Simulation summary

1. GeSi2O6 [C222]: HSE06@PBE calculated band gap 6.6 eV
2. SnSi2O6 [C222]: DFT-LDA calculated band gap 3.2 eV
3. Ga4NPAs2 [P-42m], at 2 GPa: optB88-vdW (remark: doubtful) density of electronic states g(E) within roughly 0.2 eV on either side of the Fermi level 0.059 states/eV per atom
4. Sr2HfZrO6 [P4/m]: GGA-PBEsol volume 14 A^3/atom
5. B1 KCl: CHGNet 0.3.0 (machine-learned potential) (remark: without LO-TO splitting) top zone-centre optical mode 119 1/cm; vs expt.: highest zone-centre phonon 145.4 cm⁻¹
6. Bi3P [Cm]: GGA-PBE ΔE_f 0.1 eV/atom
7. YAl3O6 [C2/m], +0.75% biaxial strain in the (001) plane: GGA-PBE calculated E_g^dir 4.367 eV
8. MnGaAlS4, sheet, +4.5% uniaxial strain in its plane, at right angles to a shortest lattice vector: GGA-PBEsol net magnetic moment μ 0.6 μB per atom
9. BeHg3Zn2Se6 [Cm]: PET-MAD-S 1.6+D3(BJ) (machine-learned potential) ΔE_f -0.5 eV/atom
10. ZrMoSiN [R3m], on the lattice of ZrNbSiN: DFT-LDA mean nearest-neighbor separation 2.279 Å, mean distance d_avg of the 3 nearest atoms from the Mo site 2.139 Å
11. W2VN3 [Immm]: revPBE (remark: not the ground state; doubtful: it includes the strain energy of another functional's geometry) ΔE_f -0.2 eV/atom
12. Pb2TiSnO6 [Fm-3m]: GGA-PBE calculated band gap 2.6 eV
13. rock salt TiN [Fm-3m], -3.6% uniaxial strain along [111]: SevenNet-0 (machine-learned potential) lowest zone-centre optic mode frequency (negative when imaginary) 476.0 1/cm
14. GaAlO3 [R3c], on the lattice of InAlO3: GGA-PBEsol mean nearest-neighbor separation 1.971 Å, mean distance d_avg of the 6 nearest atoms from the Ga site 2.077 Å
15. TiTaCSi [R3m], at 1.5 GPa: DFT-LDA density of electronic states g(E) within roughly 0.2 eV on either side of the Fermi level 0.587 states/eV per atom, Fermi-surface average of v_F 4.356 10⁵ m/s
16. GaInAsSb [R3m]: GGA-PBEsol D_calc 5.570 g/cm^3, mean nearest-neighbor separation 2.549 Å, lattice parameter a 4.317 Å, cell parameter along the c axis 21.13 Å, mean distance d_avg of the 4 nearest atoms from the In site 2.688 Å
17. γ-CuTi-type ZrAg, -1.5% biaxial strain in the (100) plane: DFT-LDA volume 19 A^3/atom; vs expt.: unstrained ZrAg (P4/nmm): volume 19.85 Å³/atom (diffraction)
18. MgZn3O4 [I-42m], -1.5% biaxial strain in the (100) plane: PET-OMat-S (machine-learned potential) E_strain 1.892 meV atom⁻¹, average in-plane stress (σ_xx + σ_yy)/2 (tensile > 0) -1.685 GPa
19. Cu2Co3Ni3 [P4mm]: SevenNet-l3i5 (machine-learned potential) Voigt–Reuss–Hill shear modulus 80.84 GPa, E_VRH 215.1 GPa, elastic stiffness c11 269.8 GPa, elastic stiffness c12 190.8 GPa, elastic stiffness c13 180.2 GPa, elastic stiffness c33 263.9 GPa
20. Pb2HfZrO6 [R3m], +2.4% biaxial strain in the (11-20) plane, other dimensions held: GGA-PBE mean nearest-neighbor separation 2.131 Å, shortest Zr–neighbor distance in the first coordination shell 2.058 Å, longest center-to-vertex distance in the Zr coordination polyhedron 2.292 Å
21. TaAsBr [R3m], at 1 GPa: rev-vdW-DF2 density of electronic states g(E) within roughly 0.2 eV on either side of the Fermi level 0.511 states/eV per atom
22. GaAlAsSb [P3m1], at 0.5 GPa: GGA-PBE volume 27 A^3/atom
23. hexagonal NbB2, -1.2% biaxial strain in the (0001) plane: GGA-PBEsol volume 9 A^3/atom
24. Fe2Co3Mn3 [R-3m]: SevenNet-0 (machine-learned potential) volume 11 A^3/atom
25. Sr2Fe2OS2F2 [I4/mmm], +2% uniaxial strain along [100], other dimensions held: GGA-PBE net magnetic moment μ 0.9 μB per atom
26. Ti2MoN3 [I4/mmm], at 16 GPa: GGA-PBE density of electronic states g(E) within roughly 0.2 eV on either side of the Fermi level 0.511 states/eV per atom
27. Li3VF7 [R3m]: r²SCAN calculated E_CBM − E_VBM over the mesh k-points only (may exceed the true E_g, taken as 0 if below 0.1 eV) 0.78 eV
28. YIn2GaO6 [R3]: MACE-MPA-0 (machine-learned potential) elastic stiffness c44 60.81 GPa, Poisson's ratio ν_H in the Hill approximation 0.324, longitudinal sound velocity v_l (polycrystalline) 6.171 km/s, isotropic aggregate V_S 3.150 km/s, θ_D^el 448.8 K
29. Co4TiGe [P-6m2]: MACE-MPA-0 (machine-learned potential) (remark: without LO-TO splitting) top zone-centre optical mode 270 1/cm
30. Cu3Cl2Br [Immm]: GFN1-xTB (tight binding) compression modulus 78 GPa
31. NaCl-type BaSe, +3.6% uniaxial strain along [111], other dimensions held: RPBE m_e* 0.43 m_e
32. RuIrCuAl [P4mm]: GGA-PBEsol density of electronic states g(E) within roughly 0.2 eV on either side of the Fermi level 0.863 states/eV per atom, Fermi-surface average of v_F 2.736 10⁵ m/s, direction-averaged Drude plasma frequency 4.274 eV, ω_p (basal plane) 4.748 eV, intraband plasma energy for polarisation parallel to the c axis 3.117 eV, mean ρ_0 × λ over crystal directions 9.654 10⁻¹⁶ Ω m²